Simulation summary

## Co7 Cu1 Ni2 (P3m1), P = 4 GPa
DFT-r2SCAN results
net spin moment: 1.4 Bohr magnetons per atom

## Br6 Ge1 Mn2 (C2/m)
r2SCAN+rVV10 results
net spin moment: 1.1 Bohr magnetons per atom

## Gd4 P1 Sn1 Te2 (Imma), C2/m-type order, 62% pairs of dissimilar atoms
DFT-PBEsol results
net spin moment: 3.5 Bohr magnetons per atom

## Fe7 Ge1 (Fm-3m), in the unit cell of Ni7Ge
DFT-PBEsol results
net spin moment: 1.7 Bohr magnetons per atom

## Ge1 Mn2 Pd4 Si1 (Amm2), antiferromagnetic order between adjacent (010) planes
DFT-PBEsol results
net spin moment: 0.0 Bohr magnetons per atom

## Co2B (I4/mcm), +1% uniaxial strain along [110], other dimensions held
SOGGA11 results
net spin moment: 0.7 Bohr magnetons per atom
experiment: unstrained Co2B (I4/mcm): saturation moment per atom = 0.5222 μB (single crystal, easy-axis spontaneous magnetization from Arrott-Belov plots)

## Ba1 Se3 Sm2 (P-3m1)
PBEsol+SOC results
net spin moment: 2.0 Bohr magnetons per atom

## Ag2 Mn1 S4 Si1 (I-42m), parallel spin configuration
DFT-PBEsol results
net spin moment: 0.6 Bohr magnetons per atom

## Al1 Ni1 Ti1 (P6_3/mmc), in the unit cell of TiPdAl
DFT-PBEsol results
net spin moment: 0.0 Bohr magnetons per atom

## InFeGaF6 (C2), spins parallel
WC results
net spin moment: 0.4 Bohr magnetons per atom

## L12 CoNi3 (Pm-3m)
MN15-L results
remark: doubtful
net spin moment: 1.1 Bohr magnetons per atom
experiment: CoNi3 (alloy, Fm-3m): saturation moment per atom = 0.9625 μB (magnetic induction)

## Gd1 Mn1 Si1 (P4/nmm), (100) biaxial strain, ε = +0.5%
DFT-PBEsol results
net spin moment: 3.1 Bohr magnetons per atom
experiment: unstrained Gd1 Mn1 Si1 (PbFCl type, P4/nmm): saturation moment per atom = 1.7 μB (77 K, magnetisation)

## Mo1 Se4 Ti1 (C2/m), in the unit cell of HfTiSe4
SCAN+rVV10 results
net spin moment: 0.3 Bohr magnetons per atom

## TlNiAlF6 (P312), +3.6% biaxial strain in the (0001) plane, other dimensions held
mBJ results
net spin moment: 0.2 Bohr magnetons per atom

## Ir1 Si2 Ti1 Y2 (P-4m2)
OFR2 results
net spin moment: 0.2 Bohr magnetons per atom

## Mn2CuSnS4 (I-42m)
vdW-DF-C09 results
net spin moment: 0.0 Bohr magnetons per atom

## Ag2 Al1 Cl6 Fe1 I2 (P1), antiferromagnetic order between adjacent (010) planes
B1WC results
net spin moment: 0.0 Bohr magnetons per atom

## Fe8 Nb3 Zn1 (P3m1)
HISS results
remark: not the ground state
net spin moment: 1.5 Bohr magnetons per atom

## Co1 Mo1 Pt2 (Cmcm)
DFT-PBEsol results
net spin moment: 0.2 Bohr magnetons per atom

## B1 C3 Fe2 (Fmm2)
SCAN+rVV10 results
net spin moment: 0.8 Bohr magnetons per atom

## Co1 Cr1 (Pm-3m), in the unit cell of CrAl
PBEsol+SOC results
net spin moment: 0.7 Bohr magnetons per atom

## Fe1 Sb1 Sc1 (P6_3mc)
DFT-PBEsol results
net spin moment: 0.5 Bohr magnetons per atom

## Hg1 S2 V1 (Pmc2_1), antiferromagnetic order between adjacent (100) planes
rVV10 results
net spin moment: 0.0 Bohr magnetons per atom

## hexagonal USi2, (10-10) biaxial strain, ε = +3%
WC results
net spin moment: 0.5 Bohr magnetons per atom